First-principles data

Within HSE06, Ba2LaRuO6 in P-1 (remark: not the ground state) is found to have a theoretical widest gap near the Fermi level of 2.205 eV, a theoretical gap between filled and empty levels of 2.205 eV and a largest spin moment on one atom of 1.886 μB. In experiments on it, the ordered moment is 1.96 μB (powder, for Ru, neutron diffraction).

Within r2SCAN+SOC, WYN3 (010) in Pmc2_1, No. 26 (11.8 Å thick layer) (remark: doubtful: it includes the strain energy of another functional's geometry) is found to have a surface energy of 1.1 J/m².

Within r2SCAN+D4, Ag_Mg (site 1 of 3) in ordered Mg0.375Cd0.125Zn0.5S in P3m1, No. 156 (substituted fraction x = 1/9) (remark: doubtful: the moment doesn't fit the electron count, so bands are partly filled on this k-mesh) is found to have a net spin moment of the cell of 0.624 μB and a largest spin moment on one atom of 0.136 μB.

Within PBEsol, a neutral In vacancy in In2STe2 in Cm (35-atom cell) (remark: doubtful: the moment doesn't fit the electron count, so bands are partly filled on this k-mesh) is found to have a theoretical widest gap near the Fermi level of 0.884 eV and a theoretical gap between filled and empty levels of 0.000 eV.

Within r2SCAN+rVV10, V_Fe[0] in Pb2FeLiO6 in R3, No. 146 (40 atoms/cell) (remark: doubtful: the cells may be in different spin or electronic states, so their differences needn't come from the stated change) is found to have a density of states within about 0.4 eV of the Fermi level of 0.091 states/eV per atom, a spin polarisation near the Fermi level of -93.25 %, a net spin moment of the cell of 6.018 μB and a largest spin moment on one atom of 1.668 μB.

Within HSE06, GaAl2Ag4 in Pm, No. 6 is found to have a volume of 17 Å³ per atom.

Within HSE06, Ca_Sr (site 2 of 2) in Sr2GeS4 in P2_1/m, No. 11 (substituted fraction x = 1/8) (remark: doubtful: it includes the strain energy of another functional's geometry) is found to have a substitution energy of 0.5 eV.

V_Ge[0] (site 2 of 2) in TiGe3O8 in P2/m, No. 10 (48 atoms/cell) was studied in HSE06, where its theoretical widest gap near the Fermi level equals 1.967 eV, its theoretical gap between filled and empty levels equals 1.967 eV, its net spin moment of the cell equals 4 μB and its largest spin moment on one atom equals 0.787 μB.

Within BEEF-vdW, a nanosheet of W2N3 is found to have a work function of 7.2 eV.

Ag6Ba2As5 in I4/mmm, No. 139 was studied in PBEsol, where its density of states within about 0.4 eV of the Fermi level equals 0.259 states/eV per atom.

Within r2SCAN+SOC, Sn6IrCu2Rh3Ba3 in F222, No. 22 (remark: doubtful: it includes the strain energy of another functional's geometry) is found to have an energy of mixing from BaRhIrSn2 and BaRhCuSn2 in the I-4m2 structure of -2.765 meV/atom.

ordered Ba0.5Sr0.5F (11-20) in R-3m, No. 166 (8.8 Å thick layer) was studied in r²SCAN, where its density of states within about 0.2 eV of the Fermi level equals 0.317 states/eV per atom.